Calculated properties

PdNb<sub>2</sub>S<sub>3</sub>Se<sub>3</sub> in Cm, monoclinic, -0.8% uniaxial strain along [010] | vdW-DF2 | atomic volume 23 Å3/atom
Cs<sub>3</sub>Bi in P6<sub>3</sub>/mmc, hexagonal | WC | atomic volume 49 Å3/atom
CuAu-ordered In<sub>0.5</sub>Ga<sub>0.5</sub>P | GGA-PBE | atomic volume 24 Å3/atom
moschelite (HgI), -0.75% uniaxial strain along [100] | rev-vdW-DF2 | atomic volume 36 Å3/atom; vs experiment: unstrained HgI (I4/mmm): volume 35.39 Å³/atom (diffraction)
face-centered cubic Rh, at 7.5 GPa | r²SCAN | atomic volume 14 Å3/atom; vs experiment: Rh (Fm-3m) at ambient pressure: volume 13.75 Å³/atom (diffraction)
Sc2GaAl3N6 in Cm, +2% biaxial strain in the (100) plane | GGA-PBE | atomic volume 10 Å3/atom
ZrMnAs in Pnma, orthorhombic | GGA-PBE | atomic volume 16 Å3/atom
ordered GaP<sub>0.25</sub>As<sub>0.75</sub> in Cm, monoclinic | GGA-PBEsol | atomic volume 22 Å3/atom